Calculated properties

formula; space group; theory; volume [Å³ per atom]; expt.
rhombohedral Zn₂Ga₆Al₃; R3̄m; DFT (r2SCAN); 16.7; -
NbNi14In; P4/mmm; DFT (r2SCAN); 11.4; -
tetragonal Zr₈Si; I4/mmm; DFT (r2SCAN); 21.8; -
CaYPd5As2; P4/mmm; DFT (r2SCAN); 17.9; -
tetragonal Ca₇Pd₄Sn₁₃; P4/m; DFT (r2SCAN); 25.4; -
orthorhombic Sr₃Pd₂Al₃; Pnma; DFT (r2SCAN); 25.6; -
Hf3NiIr2ZnGa2; Amm2; DFT (r2SCAN); 16.2; -
TaNi14Zn; P4/mmm; DFT (r2SCAN); 11.0; -
monoclinic Ac₂CuUS₆; C2/m; DFT (r2SCAN); 24.2; -
RbPbSb; P63mc; r2SCAN+rVV10; 39.7; -
monoclinic Zr₂RhGa₂; C2/m; DFT (r2SCAN); 18.0; -
Y8CuAg2; C2/m; DFT (r2SCAN); 27.5; -
MgAg3Ga; P21/c; DFT (r2SCAN); 17.3; -
rhombohedral HgNi₂TeO₆; R3; r2SCAN+U; 11.5; -
monoclinic Ag₇Zn₂Al₃; P2/m; DFT (r2SCAN); 16.6; -
trigonal CaMgCo₂Ge₂; P3̄m1; DFT (r2SCAN); 17.1; -
orthorhombic InGa₂Sn₄; Cmmm; DFT (r2SCAN); 25.4; -
K2SrCdSb2; Pmc21; r2SCAN+rVV10; 33.1; -
Sr3Mn2GaO9; P-3m1; r2SCAN+U; 11.3; -
Hf2Co5ZnB2; P4/mbm; DFT (r2SCAN); 11.3; -
Zn7Ga; Fm-3m; DFT (r2SCAN); 14.7; -
La2In; P-6m2; DFT (r2SCAN); 33.3; -
orthorhombic Pd₄SnTe; Cmcm; DFT (r2SCAN); 17.9; -
orthorhombic ZrMnSi; Pnma; DFT (r2SCAN); 16.2; -
orthorhombic La₂PdAu; Amm2; DFT (r2SCAN); 26.8; -
orthorhombic TiRuRhPt; Pmmm; DFT (r2SCAN); 14.2; -
CuGaTeSe; R3m; r2SCAN+rVV10; 24.6; -
C14H12N2O4; P-1; r2SCAN+rVV10; 9.0; volume 9.58 Å³/atom (150 K, diffraction)
orthorhombic CaCuZn₂; Cmcm; DFT (r2SCAN); 18.4; -
monoclinic Ra₂GeTe₂Se₂; P2₁/m; r2SCAN+rVV10; 35.7; -
monoclinic NaAg₂CrCl₆; P2₁/c; r2SCAN+U; 21.9; -
monoclinic Y₆CP₂Te₃; C2/m; DFT (r2SCAN); 24.8; -